CaCo2Si2 (space group No. 139); WC; density of electronic states g(E) within roughly 0.2 eV on either side of the Fermi level: 0.431 states/eV per atom
MgIr3 (space group Imm2), at 12 GPa; HSE06; density of electronic states g(E) within roughly 0.2 eV on either side of the Fermi level: 0.330 states/eV per atom; mean Fermi velocity ⟨vF⟩: 7.522 10⁵ m/s
bcc molybdenum, -1% uniaxial strain along [110]; LDA (VWN); density of electronic states g(E) within roughly 0.2 eV on either side of the Fermi level: 0.632 states/eV per atom; mean Fermi velocity ⟨vF⟩: 7.893 10⁵ m/s; ħω_p (directional average): 8.715 eV; orientationally averaged ρλ figure of merit: 5.947 10⁻¹⁶ Ω m²; vs measured: Mo (Im-3m): product of resistivity and mean free path = 7.7 10⁻¹⁶ Ω m² (film, 295 K, by Fuchs' model, Fuchs-Sondheimer fit of resistivity against thickness); unstrained Mo (Im-3m): plasma energy = 7.5 eV
CaRh3InGe (space group No. 187); WC (remark: doubtful); density of electronic states g(E) within roughly 0.2 eV on either side of the Fermi level: 0.661 states/eV per atom
CaY2P (space group No. 166); optB88-vdW; density of electronic states g(E) within roughly 0.2 eV on either side of the Fermi level: 1.134 states/eV per atom; mean Fermi velocity ⟨vF⟩: 1.980 10⁵ m/s
Mg2AsH (space group No. 166); HSE06; density of electronic states g(E) within roughly 0.2 eV on either side of the Fermi level: 0.025 states/eV per atom
NbRh (space group No. 123); PBEsol; density of electronic states g(E) within roughly 0.2 eV on either side of the Fermi level: 0.812 states/eV per atom; mean Fermi velocity ⟨vF⟩: 6.120 10⁵ m/s
MoPt4 (space group I4/m), -0.5% biaxial strain in the (001) plane; SCAN; density of electronic states g(E) within roughly 0.2 eV on either side of the Fermi level: 0.927 states/eV per atom